{"formula": "barium manganite", "sg": "No. 186", "xc": "HSE06 hybrid DFT", "remark": "in its own antiferromagnetic order", "net magnetization [Bohr magnetons per atom]": 0.00}
{"formula": "Fe2BP3O12", "sg": "No. 176", "xc": "r²SCAN0", "remark": "in its own antiferromagnetic order", "net magnetization [Bohr magnetons per atom]": 0.00}
{"formula": "beta-sodium ferrite", "xc": "vdW-DF-cx", "remark": "in its own antiferromagnetic order", "net magnetization [Bohr magnetons per atom]": 0.00, "lab value": "NaFeO2 (R-3m): saturation moment per atom 1.25 μB (in a saturating field, pulsed-field magnetization to 25 T)"}
{"formula": "chromium(III) sulfate", "sg": "No. 148", "xc": "B3LYP", "remark": "in its own antiferromagnetic order", "net magnetization [Bohr magnetons per atom]": 0.00}
{"formula": "η-carbide-type Ti4Ni2O", "xc": "HSEsol", "net magnetization [Bohr magnetons per atom]": 0.46}
{"formula": "L21 Co2MnSi", "xc": "HSE06+D3", "net magnetization [Bohr magnetons per atom]": 1.25, "lab value": "saturation moment per atom 1.25 μB (L2_1 Heusler)"}
{"formula": "Co2Si", "sg": "Pnma", "xc": "DFT (PBEsol)", "net magnetization [Bohr magnetons per atom]": 0.14}
{"formula": "pyrite cobalt disulfide", "xc": "r2SCAN meta-GGA", "net magnetization [Bohr magnetons per atom]": 0.33, "lab value": "saturation moment per atom 0.27 μB (pyrite, given as unpaired electrons per Co, saturation magnetization)"}